DFT results

ScSbSeTe2 (R3m), sheet, 2 layers
functional: PBE+D3(BJ)
mean nearest-neighbor separation: 2.843 Å
separation of the outermost nuclei along the surface normal: 16.79 Å
average spacing between neighboring layers: 9.869 Å

SeTeW (#186), two-dimensional (2D) nanosheet, 1-layer slab
functional: SevenNet-l3i5 (machine-learned potential)
remark: doubtful: it includes the strain energy of another functional's geometry
ΔE_f: -0.3 eV atom⁻¹

ordered Hf0.25Zr0.75O2 (#115), Ta substitutional on Zr (site 2 of 2), with 8.33% tantalum
functional: GGA-PBE
remark: doubtful: the moment doesn't fit the electron count, so bands are partly filled on this k-mesh
cell spin magnetic moment: 0.776 μ_B
largest atomic spin magnetic moment: 0.524 μ_B

ordered Hf0.5Zr0.5N (#123)
functional: GGA-PBEsol
near-Fermi-level density of states (DOS, window half-width ≈ 0.2 eV): 0.308 states/eV per atom
Fermi velocity averaged over the Fermi surface: 10.12 10⁵ m/s
Hill-averaged shear modulus G_H: 165.4 GPa
Young's modulus (Voigt–Reuss–Hill average): 414.5 GPa
elastic tensor component C11: 491.7 GPa
elastic tensor component C12: 228.7 GPa

MgGa2O4 (magnesium gallium oxide) (#160)
functional: GGA-PBEsol
cell parameter a: 5.898 Å
c lattice constant: 14.39 Å
density: 5.232 g cm⁻³
mean nearest-neighbor separation: 1.936 Å
Mg–neighbour distance averaged over the 4 closest atoms: 1.995 Å
experiment: MgGa2O4 (spinel, Fd-3m): density = 5.298 g/cm³ (X-ray density)

trirutile-type Bi2MgO6, (100) surface plane, 7.3 Å thick
functional: r2SCAN0
computed lowest direct bandgap: 2.974 eV
experiment: bulk Bi2MgO6 (P42/mnm): band gap = 1.8 eV (powder, optical band gap)

LiCoSc2 (Fm-3m), neutral Sc vacancy, 32-atom cell, from the pure elements
functional: PET-OMat-S (machine-learned potential)
defect formation energy: 1.7 eV

TiSi (Cmmm), (100) surface, 3.6 Å film
functional: rVV10
near-Fermi-level density of states (DOS, window half-width ≈ 0.2 eV): 1.404 states/eV per atom

2H-CuAlO2 (P63/mmc), (11-20) surface, 7.2 Å film
functional: GGA-PBE
VBM depth below vacuum: 4.7 eV

MoS4Se4W3 (#187), Cl substitutional on Se (next to 3 Mo), 1 in every 12 substituted
functional: PBE+D3(BJ)
cell parameter a: 3.201 Å
c lattice constant: 24.89 Å
average distance from the dopant site to its 3 nearest neighbors: 2.478 Å
lattice volume change on a per-atom basis: -0.635 %

ZrO2 (zirconium(IV) oxide) (#62), (001) surface plane, 4.8 Å thick
functional: r²SCAN
VBM depth below vacuum: 6.2 eV

h-Al2Ti, (100) surface plane, 5.9 Å thick
functional: r2SCAN+D3(BJ)-ATM
surface energy per unit area: 2.1 J/m2

Ag2CdLi (#225), (110) surface plane, 4.6 Å thick
functional: r2SCAN+D4
work function Φ: 3.7 eV

Al2N4ScY (#47)
functional: r²SCAN
remark: doubtful: the cell and its end members may not have kept one structure
energy of mixing ΔE_mix (reference states: YSc3N4 and YAl3N4, both in space group Pmmm): 164.2 meV atom⁻¹

GeTiO4 (P312)
functional: r²SCAN
CBM effective mass: 1.92 m_0

ZB indium monophosphide, (110) surface plane, 8.3 Å thick
functional: HSEsol
computed lowest direct bandgap: 1.994 eV
experiment: bulk InP (F-43m): band gap = 1.35 eV (300 K)

zinc blende gallium monophosphide (#216), (110) surface plane, 3.8 Å thick
functional: GGA-PBEsol
electron affinity χ: 3.8 eV
experiment: electron affinity = 3.45 eV (single crystal, (110) face, cleaved surface, approximate preliminary value, photoemission)

anti-CdI2-type dititanium monoxide (#164), (10-10) surface plane, 7.7 Å thick
functional: SevenNet-l3i5 (machine-learned potential)
surface energy per unit area: 1.5 J/m2

CdMg3O8Zn4 (#6), neutral vacant O site (site 4 of 6), vs. pure elements, 32 atoms/cell
functional: MACE-MPA-0 (machine-learned potential)
defect formation energy: 4.1 eV

bcc columbium, substitutional Sn impurity, 1 in every 32 substituted
functional: GGA-PBE
substitutional energy: -0.7 eV

AlGa2In3N6 (#156), Zn substitutional on In (site 1 of 3), with 11.1% zinc
functional: GGA-PBEsol
cell parameter a: 3.313 Å
c lattice constant: 16.40 Å
average distance from the dopant site to its 4 nearest neighbors: 2.010 Å
lattice volume change on a per-atom basis: -1.822 %

C2NNb6 (#149)
functional: PET-MAD-S 1.6 (machine-learned potential)
ΔE_f: -0.8 eV atom⁻¹

Ag9AuBi2 (#65)
functional: PET-MAD-S 1.6 (machine-learned potential)
bulk modulus B: 88 GPa

N5Sc4Y (#71), (010) surface plane, 6.9 Å thick
functional: GGA-PBE
electron affinity χ: 3.2 eV